1. C38-type AlMnGe, uniaxial strain ∥ [100]: +0.5%: HSE06 hybrid DFT near-Fermi-level density of states (DOS, window half-width ≈ 0.2 eV) 0.259 states/eV per atom, near-E<sub>F</sub> spin polarization -11.43 %, max. atomic spin moment m<sub>s</sub> 3.855 Bohr magnetons; vs experiment: unstrained AlMnGe (P4/nmm): ordered moment = 1.4 μB (powder, for Mn, neutron diffraction)
2. V6CrGe [Pm-3], +1.2% uniaxial strain along [001]: DFT (PBEsol) near-Fermi-level density of states (DOS, window half-width ≈ 0.2 eV) 0.848 states/eV per atom, E<sub>strain</sub> 1.578 meV atom⁻¹, axial stress under uniaxial loading (tensile positive) 3.336 GPa